Calculations on Cu$_3$ScS$_3$ (space group P-31m) with r2SCAN yield a theoretical minimum direct band gap of 1.33 eV. As measured, Cu3ScS3 (trigonal, P-3) has a band gap of 1.86 eV (thermal gap from conductivity).
Calculations on NaBa$_2$Cd$_2$Bi$_4$ (space group C2/m) (spin polarisation off) with r2SCAN yield a volume per atom of 34.8 A^3/atom.
Calculations on SrScCl$_5$ (space group P2$_1$2$_1$2$_1$) with r2SCAN yield a volume per atom of 26.8 A^3/atom.
With derived from ABINIT (r2SCAN) and from the RPA on formation and cohesion (on PBE's orbitals), we obtain for zincblende PdH a formation-energy correction from the random phase approximation of 0.09 eV/atom.
Calculations on Tl$_2$CdCl$_4$ (space group P4/mmm) with HSE06 yield a theoretical bandgap of 3.40 eV.
Calculations on LaCu$_3$Fe$_4$O$_{12}$ (space group Im-3) with r2SCAN+U yield a theoretical density of 6.05 g/cm^3 and a decomposition energy (negative if stable) of -3 meV per atom.
Calculations on NiFe$_2$VO$_6$ (space group P2$_1$) with r2SCAN yield a net magnetization of 0.00 μB per atom.
Calculations on MAX-phase Ti$_2$GeC with the RPA on formation and cohesion (on PBEsol's orbitals) yield an E$_{coh}$ (RPA) of 5.68 eV/atom.
With PBEsol+DMFT at 600 K, paramagnetic, we obtain for β-BiFeO3 (space group Pnma) a largest equal-time local moment ⟨m_z²⟩^(1/2) from dynamical mean-field theory (DMFT) of 4.72 μ_B, a maximum single-axis long-lived local moment of the paramagnetic phase from DMFT of 4.7 μ_B and a paramagnetic bandgap E$_g$ calculated with DMFT of 3.1 eV.
Calculations on Na$_2$CoGeO$_4$ (space group Pc) with r2SCAN+U yield a volume per atom of 13.3 A^3/atom. When it is measured, the volume is 13.38 Å³/atom (diffraction).
With PBEsol, we obtain for Rh$_8$IrAg$_3$Zn$_{12}$ (space group I4/mmm) a theoretical density of 10.88 g/cm^3 and an electronic density of states at the Fermi level N(E$_F$) of 0.21 per eV per atom.
Calculations on CsRhF7 (space group R3) with r2SCAN yield a maximum on-site magnetic moment of 1.15 μ_B, a magnetic polarization J of 0.21 T and a FM stabilisation energy against the most favourable competing order of 2 meV per magnetic atom.
With r2SCAN, we obtain for WBO$_4$ (space group I4$_1$/a) a volume per atom of 7.9 A^3/atom.
With r2SCAN, we obtain for Ag3F8 (space group P-1) a theoretical density of 4.75 g/cm^3 and a cohesive energy of 2.63 eV/atom.
With r2SCAN+rVV10, we obtain for antifluorite K2Se (space group Fm-3m) a theoretical density of 2.35 g/cm^3, a decomposition energy (negative if stable) of -174 meV per atom and a cohesive energy of 2.81 eV/atom. In the lab, it shows a density of 2.29 g/cm³ (cubic, 298 K) and a cohesive energy of 2.7 eV per atom (heats of formation).
With r2SCAN, we obtain for FeSc$_2$O$_4$(OH) (space group R3m) a theoretical density of 3.84 g/cm^3, a decomposition energy (negative if stable) of 50 meV per atom and a cohesive energy of 5.99 eV/atom.